DFT results

KCl3 (P-1), (001) surface, 7.6 Å film by evGW0@r2SCAN -> computed minimum vertical band gap 7.525 eV
rubidium magnesium rhodium chloride RbMgRhCl$_{6}$ (#149), (11-20) face, 9.4 Å thin film by HISS -> computed minimum vertical band gap 3.344 eV
As1 Ga1 In4 Sb4 (#160), (11-20) face, 9.0 Å thin film by HSEsol -> computed minimum vertical band gap 1.262 eV
TlHfS2F (P21/m), (010) surface, 3.6 Å film by hybrid DFT (HSE06) -> computed minimum vertical band gap 3.014 eV
lithium bismuth antimonide Li$_{9}$BiSb$_{2}$ (#71), (001) face, 6.9 Å thin film by HISS+SOC -> computed minimum vertical band gap 0.839 eV
Cs3Bi2Cl9 (P321), (0001) surface, 9.4 Å film by N12-SX -> computed minimum vertical band gap 4.232 eV [expt.: bulk Cs3Bi2Cl9 (Pnma): smallest direct gap 4.42 eV (295 K, continuum onset)]
GeSi5C2 (P3m1), (11-20) surface, 6.7 Å film by hybrid DFT (HSE06) -> computed minimum vertical band gap 1.067 eV
CaAl2O4 (P21/m), (010) surface, 5.7 Å film by HSEsol -> computed minimum vertical band gap 5.235 eV